Formula; Symmetry; System; lab value; Functional; Remark; Result
Sr4Ca3; -; (110) film, about 10 Å thick ({110} on the underlying cubic axes); -; BEEF-vdW; -; electron work function 2.75 eV
tetragonal PtCo₃(100); I4/mmm; thickness t = 5.4 Å; -; DFT (r2SCAN); -; "DOS within ~0.2 eV of E_F 0.710 states/eV per atom; spin polarisation near the Fermi level -60.92 %; maximum site-projected spin moment 2.118 μB"
orthorhombic Bi₃Au₈In₄Sb; Fmm2; -; -; DFT-PBEsol; -; computed band gap 0.00 eV
Ta₂ZrHfSi₂; -; (100)-cut slab, ≈8-Å-thick layer; -; DFT-PBEsol; -; electron work function 4.20 eV
orthorhombic SnBa₅Ge₂; Fmmm; Ca_Ba center (14-fold site), 1 in every 20 substituted; -; r2SCAN+D3(BJ)-ATM; -; DOS within ~0.4 eV of E_F 0.391 states/eV per atom
hexagonal Cu₃Co₂Ti₃; P6̄2m; -; -; DFT (r2SCAN); -; "unit-cell edge length a 6.539 Å; unit cell dimension c 2.853 Å; calculated density 7.105 g/cm³; nearest-neighbor distance averaged over all atoms 2.462 Å; min. internuclear distance 2.424 Å"
tetragonal PdPt₄MnAs; P4/mmm; neutral Pt_Pd center, 28-atom supercell; -; r2SCAN-L; -; "DOS within ~0.4 eV of E_F 0.418 states/eV per atom; spin polarisation near the Fermi level 26.92 %; M_tot per cell 18.41 μB; maximum site-projected spin moment 4.063 μB"
tetragonal AlGaMg₆; P4/mmm; neutral Ga_Al center, 64-atom supercell, elemental reference states; -; BEEF-vdW; doubtful: it includes the strain energy of another functional's geometry; defect formation energy -0.36 eV
La3YO6; R-3; Ca substituting for La, 1 in 12; -; hybrid DFT (HSE06); -; "computed widest gap in the density of states around E_F 3.780 eV; computed gap between the highest occupied and lowest unoccupied levels 1.491 eV; M_tot per cell 1 μB; maximum site-projected spin moment 0.534 μB"
monoclinic Mo₂SeS₃; Pm; freestanding sheet, 2-layer stack; Mo2SeS3 (alloy, P63/mmc): optical gap = 1.79 eV (1 layer, photoluminescence); GW (G0W0@PBEsol); -; computed band gap 1.81 eV
monoclinic ZrHfCa₂Sb₄; P2/m; neutral v_Ca center (site 1 of 2), 32-atom supercell; -; hybrid DFT (HSE06); -; DOS within ~0.4 eV of E_F 0.197 states/eV per atom
trigonal Pd₂LaBaP₂; P3̄m1; -; -; hybrid DFT (HSE06); -; DOS within ~0.2 eV of E_F 0.216 states/eV per atom
tetragonal Bi₂YbO₄I; P4/mmm; neutral I_Bi center, 32-atom supercell; -; r2SCAN+SOC; -; DOS within ~0.4 eV of E_F 1.352 states/eV per atom
cubic CdMg₃Se₄; P4̄3m; -; -; DD-RSH-CAM; -; "computed widest gap in the density of states around E_F 3.681 eV; computed gap between the highest occupied and lowest unoccupied levels 3.681 eV"
orthorhombic CuPt₅(010); Cmmm; thickness t = 5.8 Å; -; PET-OMat-S (machine-learned potential); -; surface formation energy 1.84 J m-2
Ag2ClBr; Fmm2; (010) surface, 5.9 Å film; -; WC; -; VBM depth below vacuum 5.88 eV
CoTeS; -; B substituting for S in a sheet, 1 in 12; -; DFT-PBEsol; -; ΔE_sub 2.25 eV
Be2SnGeP4; I-4; -; -; hybrid DFT (HSE06); -; "computed widest gap in the density of states around E_F 1.657 eV; computed gap between the highest occupied and lowest unoccupied levels 1.657 eV"
monoclinic ZrTl₄Se₄; C2/m; freestanding sheet, 1-layer; -; r2SCAN+rVV10; -; "nearest-neighbor distance averaged over all atoms 2.831 Å; thickness between the outermost atoms 5.117 Å; unit-cell edge length a 3.959 Å; unit-cell parameter b 18.23 Å"
La8As2PNS3; C2/m; -; -; GAM; -; average volume per atom 29.0 Å^3/atom
Cu2HfS3; P21/m; (100) surface, 18.1 Å film; -; r2SCAN+D3(BJ)-ATM; -; VBM depth below vacuum 5.04 eV
tetragonal Co₅Pt₄Mn; P4/m; -; -; DFT-PBEsol; -; average volume per atom 12.7 Å^3/atom
orthorhombic Hf₃Se(110); Cmcm; thickness t = 10.1 Å; -; N12; -; electron work function 3.32 eV
rhombohedral NiIr₄; R3̄m; -; -; r2SCAN+rVV10; -; average volume per atom 13.5 Å^3/atom
orthorhombic Ir₂LaGeP; Cmme; Pb_Ge center, 1 in every 6 substituted; -; hybrid DFT (HSE06); -; DOS within ~0.4 eV of E_F 0.374 states/eV per atom
γ-brass In₄Ag₉; -; neutral Ag_In center (9-fold site), 52-site supercell, μ_Ag at the Ag-rich limit; -; r2SCAN+D4; doubtful; defect formation energy -0.14 eV
beta-TaNO; P21/c; Lu substituting for Ta, 25% Lu; undoped TaNO (P21/c): band gap = 2.29 eV; hybrid DFT (HSE06); doubtful: the moment doesn't fit the electron count, so bands are partly filled on this k-mesh; "computed widest gap in the density of states around E_F 0.683 eV; computed gap between the highest occupied and lowest unoccupied levels 0.000 eV; M_tot per cell 0.667 μB; maximum site-projected spin moment 0.245 μB"
tetragonal Sn₂ZnBeAs₄(100); I4̄; thickness t = 8.6 Å; -; HISS+SOC; -; computed minimum vertical band gap 1.466 eV
rhombohedral Y₃N₂; R3̄m; neutral Nᵢ center, 35-site supercell, μ_N at the N-rich limit; -; r2SCAN-L; doubtful: it includes the strain energy of another functional's geometry; defect formation energy -3.30 eV
tetragonal In₂BaTe₄(100); P4/nbm; thickness t = 12.7 Å; -; MS-PBEl; -; VBM depth below vacuum 5.49 eV
tetragonal AgCs₂F₅; P4/mmm; neutral v_F center (5-fold site), 32-atom supercell; -; r2SCAN+D4; -; "M_tot per cell 1 μB; maximum site-projected spin moment 0.553 μB"
monoclinic HgZn₂O₃; C2/m; -; -; DFT (r2SCAN); -; average volume per atom 12.0 Å^3/atom